First-principles data

Within rVV10, CI2OS (space group P21/c) is found to have a mean electron effective mass of 0.70 electron masses. Within DFT-HSE06, tetragonal Sb$_{4}$Sc$_{5}$Se (space group I4/m) is found to have a density of states within about 0.2 eV of the Fermi level of 0.208 states/eV per atom. cubic Co$_{2}$W (space group Fd$\bar{3}$m) was studied in DFT-PBEsol, where its density of states within about 0.2 eV of the Fermi level equals 1.623 states/eV per atom, its spin polarisation near the Fermi level equals -8.02 %, its shear modulus (Hill average) equals 162.6 GPa, its Young's modulus (Hill average) equals 417.1 GPa, its elastic constant C11 equals 498.6 GPa and its elastic constant C12 equals 229.7 GPa. IrS2 (space group Pa-3) was studied in DFT-HSE06, where its volume equals 15 Å³ per atom. Measurements on IrS2 (Pnma) find a volume of 16.54 Å³/atom (diffraction). tetragonal Se$_{2}$Sr$_{2}$Te (space group I4/mmm) (pressurized to 4 GPa) was studied in LAK, where its volume equals 29 Å³ per atom. trigonal Ba$_{2}$GaIn$_{3}$O$_{8}$ (space group P3) was studied in PBEsol+D3, where its computed smallest direct gap equals 1.726 eV. trigonal Ga$_{2}$SeTe (space group P$\bar{3}$m1) was studied in BEEF-vdW, where its mean electron effective mass equals 0.12 electron masses. hexagonal Co$_{2}$Nb (space group P6$_{3}$/mmc) was studied in DFT-PBEsol, where its lattice constant a equals 4.712 Å, its lattice constant c equals 7.651 Å, its density equals 9.518 g/cm³, its mean distance to the nearest neighbour equals 2.475 Å, its shortest distance from Nb to its first shell of neighbours equals 2.749 Å and its longest distance from Nb to its first shell of neighbours equals 2.896 Å. cubic AgAlPtRu (space group F$\bar{4}$3m) was studied in PBEsol+DMFT, where its largest lasting moment of a d shell in the paramagnet equals 0.454 μB, its largest instantaneous moment of a d shell equals 1.553 μB and its mass enhancement of the quasiparticles equals 1.294. Within HLE17, trigonal Cl$_{6}$CsIrZn (space group P312) is found to have a computed band gap of 2.6 eV. chalcopyrite P$_{2}$SnZn (space group I$\bar{4}$2d) (biaxially strained by +3% in the (110) plane) was studied in PBE0, where its computed smallest direct gap equals 1.818 eV. Measurements on unstrained P2SnZn (I-42d) find a band gap of 1.45 eV (298 K). tetragonal Co$_{2}$Nb$_{5}$TaW$_{4}$ (space group I4mm) was studied in PET-OMat-S (machine-learned potential), where its volume equals 16 Å³ per atom. monoclinic Ag$_{2}$Cu$_{2}$Pd$_{3}$ (space group C2/m) was studied in DFT-r2SCAN, where its volume equals 15 Å³ per atom. rhombohedral Ba$_{2}$CaO$_{9}$Ru$_{3}$ (space group R$\bar{3}$m) was studied in DFT-PBEsol, where its computed band gap equals 0.0 eV. rhombohedral In$_{6}$O$_{12}$W (space group R$\bar{3}$) (biaxially strained by +1.5% in the (11$\bar{2}$0) plane) was studied in DFT-HSE06, where its lattice constant c equals 9.083 Å, its density equals 7.447 g/cm³, its mean distance to the nearest neighbour equals 2.020 Å, its shortest distance from In to its first shell of neighbours equals 2.057 Å, its longest distance from In to its first shell of neighbours equals 2.326 Å and its strain normal to the (11-20) plane equals -1.509 %. Experiment gives unstrained In6O12W (R-3) a = 9.494, c = 8.952 Å. Within BLYP, Cs2KMoBrCl5 (space group I4mm) is found to have a net magnetic moment of 0.3 μB per atom.